Simulation summary

## rutile SnO2 (P42/mnm), +2% biaxial strain in the (001) plane
PBEsol results
remark: without LO-TO splitting
highest Γ-point phonon frequency: 703 cm⁻¹
observed: unstrained SnO2 (rutile, P42/mnm): highest zone-centre phonon = 777 cm⁻¹ (single crystal, B2g mode)

## wurtzite InSb, +2% biaxial strain in the (0001) plane, other dimensions held
r2SCAN results
remark: without LO-TO splitting
highest Γ-point phonon frequency: 166 cm⁻¹
observed: unstrained InSb (zincblende, F-43m): highest zone-centre phonon = 179.6 cm⁻¹ (300 K, polarized micro-Raman)

## FePdAgIn (F-43m), at 4 GPa
PBEsol results
remark: without LO-TO splitting
highest Γ-point phonon frequency: 184 cm⁻¹

## Zr3PtS8 (R-3m)
PBE results
remark: without LO-TO splitting
highest Γ-point phonon frequency: 321 cm⁻¹

## Li2TaAsO6 (R-3)
PET-OMat-S (machine-learned potential) results
remark: without LO-TO splitting
highest Γ-point phonon frequency: 844 cm⁻¹

## rhombohedral TiIn3O6 (#146)
PET-OMat-S (machine-learned potential) results
remark: without LO-TO splitting
highest Γ-point phonon frequency: 505 cm⁻¹

## monoclinic AlGa2P3 (#9)
PET-OMAD-S (machine-learned potential) results
remark: without LO-TO splitting
highest Γ-point phonon frequency: 428 cm⁻¹

## rhombohedral graphite (C)
rev-vdW-DF2 results
remark: without LO-TO splitting
highest Γ-point phonon frequency: 1556 cm⁻¹
observed: C (diamond, Fd-3m): highest zone-centre phonon = 1332.3 cm⁻¹ (Raman)

## rhombohedral ordered Ga0.5In0.5As0.5Sb0.5 (#160)
LDA results
remark: without LO-TO splitting
highest Γ-point phonon frequency: 246 cm⁻¹

## orthorhombic NbWMo2Ge8 (#47)
MACE-MPA-0 (machine-learned potential) results
remark: without LO-TO splitting
highest Γ-point phonon frequency: 250 cm⁻¹

## trigonal Te, +2.4% biaxial strain in the (0001) plane
LDA results
remark: without LO-TO splitting
highest Γ-point phonon frequency: 129 cm⁻¹
observed: unstrained Te (P3221): highest zone-centre phonon = 141 cm⁻¹ (Raman at room temperature)

## ordered HfS1.5Se0.5, nanosheet, +1.5% uniaxial strain in its plane, at right angles to a shortest lattice vector
PET-OMat-S+D3(BJ) (machine-learned potential) results
remark: without LO-TO splitting
highest Γ-point phonon frequency: 314 cm⁻¹

## trigonal Ca2NH (#164), +3% shear strain between [11-20] and [1-100]
PET-OMAD-S (machine-learned potential) results
remark: without LO-TO splitting
highest Γ-point phonon frequency: 743 cm⁻¹

## rhombohedral Sb5Ga2N7 (#160)
PET-OMat-S (machine-learned potential) results
remark: doubtful: it relaxed to a cell whose proportions differ from the given one's by over 8%; without LO-TO splitting
highest Γ-point phonon frequency: 624 cm⁻¹

## hexagonal ThCu2H2 (#191)
r2SCAN results
remark: without LO-TO splitting
highest Γ-point phonon frequency: 996 cm⁻¹

## TaP (P-6m2)
PET-OMAD-S (machine-learned potential) results
remark: without LO-TO splitting
highest Γ-point phonon frequency: 371 cm⁻¹
observed: TaP (I41md): highest zone-centre phonon = 411 cm⁻¹ (single crystal, Raman at room temperature)

## orthorhombic FeAsI (#31)
r2SCAN results
remark: without LO-TO splitting
highest Γ-point phonon frequency: 281 cm⁻¹

## rhombohedral CdCl2 (#166)
rev-vdW-DF2 results
remark: without LO-TO splitting
highest Γ-point phonon frequency: 224 cm⁻¹

## tetragonal In6P3As2Sb (#115)
GFN1-xTB (tight binding) results
remark: without LO-TO splitting
highest Γ-point phonon frequency: 338 cm⁻¹

## orthorhombic ordered Ga0.5Al0.5P0.5As0.5 (#25), +1% biaxial strain in the (001) plane
PBEsol results
remark: without LO-TO splitting
highest Γ-point phonon frequency: 423 cm⁻¹

## tetragonal Zr2AlBiTe2 (#115)
MACE-MPA-0 (machine-learned potential) results
remark: without LO-TO splitting
highest Γ-point phonon frequency: 233 cm⁻¹

## cubic Cu3AgCl4 (#215)
GFN1-xTB (tight binding) results
remark: without LO-TO splitting
highest Γ-point phonon frequency: 246 cm⁻¹

## stannite Cu2HgSiTe4, -3.6% biaxial strain in the (001) plane
PBEsol results
remark: without LO-TO splitting
highest Γ-point phonon frequency: 366 cm⁻¹

## MgGeN2 (P3m1)
RPBE results
remark: without LO-TO splitting
highest Γ-point phonon frequency: 764 cm⁻¹